Computed values

formula & space group & case & theory & average volume per atom [A^3/atom] & lab value \\
\hline
CaMg$_{2}$As$_{2}$ & P-3m1 & at 2 GPa & LDA & 22 & CaMg2As2 (P-3m1) at ambient pressure: volume = 23.26 Å³/atom (diffraction) \\
TiCu$_{2}$Al & P4mm & - & PBEsol & 13 & TiCu2Al (Fm-3m): volume = 13.66 Å³/atom (diffraction) \\
GaAlAs2 & P3m1 & +3.6% uniaxial strain along [0001] & PBEsol & 24 & - \\
2H-tin(IV) sulfide & - & -1.5% biaxial strain in the (0001) plane & PBE+D3 & 23 & - \\
D019 Ti$_{3}$Sn & - & - & r²SCAN & 18 & - \\
K$_{3}$Sb (potassium antimonide) & P6$_{3}$/mmc & - & PBE+D3(BJ) & 41 & volume = 42.02 Å³/atom (diffraction) \\
ZnSe (zinc(II) selenide) & P6$_{3}$/mmc & - & PET-OMat-S (machine-learned potential) & 20 & ZnSe (F-43m): volume = 22.55 Å³/atom (diffraction) \\
KScO2 & R-3m & - & PET-MAD-S 1.6 (machine-learned potential) & 14 & - \\
fcc Ir & Fm-3m & - & r²SCAN & 14 & volume = 14.15 Å³/atom (diffraction) \\
Sr$_{2}$TeSe & P4/mmm & - & PBE & 35 & - \\
sudburyite (palladium antimonide) & P6$_{3}$/mmc & - & optB88-vdW & 21 & volume = 20.10 Å³/atom (diffraction) \\
Ga2BAs2Sb & I-4m2 & - & PET-OMAD-S (machine-learned potential) & 21 & - \\
diamond-cubic germanium & Fd-3m & at 6 GPa & MS2 & 21 & Ge (Fd-3m) at ambient pressure: volume = 22.63 Å³/atom (diffraction) \\
3R-copper gallium oxide & - & - & PBEsol & 11 & volume = 11.32 Å³/atom (diffraction) \\
ScAlN$_{2}$ & P-4m2 & +2% biaxial strain in the (001) plane & PBEsol & 12 & - \\
CdCS3 & R-3c & - & SevenNet-l3i5 (machine-learned potential) & 21 & - \\
hcp cadmium metal & - & - & PBEsol & 21 & volume = 21.59 Å³/atom (diffraction) \\
zinc-blende indium(III) phosphide & F-43m & -1.5% uniaxial strain along [001] & PBEsol & 25 & unstrained InP (F-43m): volume = 25.27 Å³/atom (diffraction) \\
TiMoC & R3m & - & RPBE & 13 & - \\
L21 ZrPd$_{2}$Al & - & - & LDA & 16 & - \\
W3Ag & Cmmm & - & PBEsol & 16 & - \\
YSeH & P-6m2 & +2.4% uniaxial strain along [11-20] & AM05 & 16 & - \\
BeZnSe$_{2}$ & R3m & +1% biaxial strain in the (0001) plane & PBEsol & 20 & - \\
Rb$_{2}$ICl & P4/mmm & - & PBEsol & 43 & - \\